DFT results

spinel Si3N4 by PET-OMat-S (machine-learned potential) => shear modulus (Hill average) 248.9 GPa, Young's modulus (Hill average) 586.0 GPa, elastic constant C11 525.0 GPa, elastic constant C12 190.8 GPa, elastic constant C44 325.3 GPa, Poisson's ratio (Hill average) 0.177; vs experiment: shear modulus = 148 GPa (γ, spinel, nanoindentation), Young's modulus = 583.8 GPa (cubic spinel (gamma), ceramic, Brillouin scattering), Poisson's ratio = 0.28 (γ, 298 K)
Al2TeSe [No. 160] by MACE-MPA-0+D3(BJ) (machine-learned potential) => shear modulus (Hill average) 16.21 GPa, Young's modulus (Hill average) 41.11 GPa, elastic constant C11 69.09 GPa, elastic constant C12 23.24 GPa, elastic constant C13 15.90 GPa, elastic constant C33 35.07 GPa
Se [No. 152] by PBEsol+D3(BJ) => shear modulus (Hill average) 29.55 GPa, Young's modulus (Hill average) 72.27 GPa, energy relative to the P3221 structure 0.00 meV/atom; vs experiment: shear modulus = 9 GPa, Young's modulus = 24 GPa
WGeSi2O8 [No. 6] by PET-OMAD-S (machine-learned potential) => shear modulus (Hill average) 158.2 GPa, Young's modulus (Hill average) 395.0 GPa
hexagonal CdS by MACE-MPA-0 (machine-learned potential) => shear modulus (Hill average) 14.74 GPa, Young's modulus (Hill average) 40.33 GPa, elastic constant C11 70.67 GPa, elastic constant C12 44.94 GPa, elastic constant C13 35.31 GPa, elastic constant C33 87.73 GPa; vs experiment: shear modulus = 15 GPa (hexagonal, 293 K, polycrystal average from single-crystal data), Young's modulus = 42 GPa (hexagonal, 293 K, polycrystal average from single-crystal data), C11 = 90.7 GPa, C12 = 50.4 GPa (greenockite, single crystal, 298 K, constant electric field), C13 = 47.3 GPa (greenockite, single crystal, 298 K), C33 = 91.8 GPa (wurtzite)
Mn2STe [No. 6] by PET-OMat-S (machine-learned potential) (remark: doubtful: it relaxed to a cell whose proportions differ from the given one's by over 8%) => shear modulus (Hill average) 6.69 GPa, Young's modulus (Hill average) 18.51 GPa, Poisson's ratio (Hill average) 0.384, longitudinal speed of sound in a polycrystal 2.892 km/s, transverse speed of sound in a polycrystal 1.255 km/s, elastic Debye temperature 141.8 K
In4Se3S [No. 156] by PET-MAD-S 1.6+D3(BJ) (machine-learned potential) => shear modulus (Hill average) 15.52 GPa, Young's modulus (Hill average) 39.75 GPa, elastic constant C11 70.83 GPa, elastic constant C12 25.01 GPa, elastic constant C13 12.34 GPa, elastic constant C33 43.06 GPa
W5MoN6 [P-6m2] by PET-OMat-S (machine-learned potential) => shear modulus (Hill average) 134.4 GPa, Young's modulus (Hill average) 358.9 GPa, elastic constant C11 609.3 GPa, elastic constant C12 220.3 GPa, elastic constant C13 258.7 GPa, elastic constant C33 563.6 GPa
InGaNAs [R3m] by PET-OMat-S (machine-learned potential) => shear modulus (Hill average) 40.86 GPa, Young's modulus (Hill average) 104.7 GPa, elastic constant C11 149.6 GPa, elastic constant C12 50.68 GPa, elastic constant C13 37.66 GPa, elastic constant C33 167.6 GPa
rock-salt SnTe [No. 225] by GGA-PBEsol => shear modulus (Hill average) 31.40 GPa, Young's modulus (Hill average) 77.34 GPa, elastic constant C11 137.7 GPa, elastic constant C12 3.19 GPa, elastic constant C44 17.80 GPa, longitudinal speed of sound in a polycrystal 3.695 km/s; vs experiment: shear modulus = 19.7 GPa (ultrasonic pulse echo), Young's modulus = 51.2 GPa (ultrasonic pulse echo), C11 = 112.5 GPa (298 K), C12 = 7.5 GPa (298 K), C44 = 11.72 GPa (298 K), longitudinal speed of sound = 3.25 km/s (ultrasonic pulse echo)
Mg2GeSiO6 [No. 146] by SevenNet-0 (machine-learned potential) => shear modulus (Hill average) 93.68 GPa, Young's modulus (Hill average) 238.7 GPa, elastic constant C11 357.5 GPa, elastic constant C12 140.3 GPa, elastic constant C13 78.93 GPa, elastic constant C33 293.7 GPa
Co2PdPtCu4 [No. 99] by EAM (force field) => shear modulus (Hill average) 47.20 GPa, Young's modulus (Hill average) 126.8 GPa, elastic constant C11 207.1 GPa, elastic constant C12 76.37 GPa, elastic constant C13 120.9 GPa, elastic constant C33 164.4 GPa